First-principles data

1. TaZr₂Hf₃N₆ (P3m1, #156): HSE06 volume 11 Å³/atom
2. CaKPO₄ (P2₁/c, #14): HSE06 theoretical band gap 6.0 eV
3. Ag₃Cl₅ (C2/m, #12), +2% axial strain in the [010] direction: PBEsol density of states within about 0.2 eV of the Fermi level 0.280 states/eV per atom, energy relative to the unstrained cell 0.427 meV/atom, uniaxial stress, positive in tension 0.410 GPa
4. ZrPtGe2 (P4/nmm): SCAN+rVV10 volume 17 Å³/atom
5. Mg₅Hg₃S₇Se (P3m1, #156), (0001) biaxial strain, ε = -2%: r2SCAN hole mass (harmonic mean over directions) 0.508 m_e, energy relative to the unstrained cell 5.953 meV/atom, mean in-plane stress, positive in tension -1.950 GPa
6. Zn₃Pt₁₂Cr (P4/mmm, #123): r2SCAN lattice constant a 3.895 Å, lattice constant c 15.57 Å, density 18.20 g/cm³, mean distance to the nearest neighbour 2.741 Å, shortest distance from Zn to its first shell of neighbours 2.736 Å, longest distance from Zn to its first shell of neighbours 2.784 Å
7. LaF₂I (R3̄m, #166), (0001) biaxial strain, ε = -1.5%: rev-vdW-DF2 energy relative to the unstrained cell 5.235 meV/atom, mean in-plane stress, positive in tension -2.581 GPa
8. W₂Ni₂Si₃Ge (P4mm, #99), +1.5% shear deformation between [100] and [001]: GAM density of states within about 0.2 eV of the Fermi level 0.721 states/eV per atom, energy relative to the unstrained cell 0.948 meV/atom, shear stress 1.699 GPa
9. FeCo2Pd (P4/mmm): MACE-MPA-0 (machine-learned potential) formation energy 0.0 eV/atom
10. stannite HgCu₂SiTe₄ (I4̄2m, #121), -1% axial strain in the [100] direction: r2SCAN energy relative to the unstrained cell 0.382 meV/atom, uniaxial stress, positive in tension -0.411 GPa
11. fcc Ar (Fm-3m): HSE06+D3 (remark: doubtful: two programs disagree under rVV10) density 1.520 g/cm³, mean distance to the nearest neighbour 3.952 Å, lattice constant a 5.589 Å, mean distance from the Ar site to its 12 nearest neighbours 3.952 Å; vs lab value: density 1.771 g/cm³ (fcc, 0 K), a = 5.312 Å (α, cF4, below 83.8 K)
12. IF5 (Cmc21), +2% biaxial strain in the (001) plane: HSE06+D3 volume 17 Å³/atom; vs lab value: unstrained IF5 (C2/c): volume 15.91 Å³/atom (diffraction)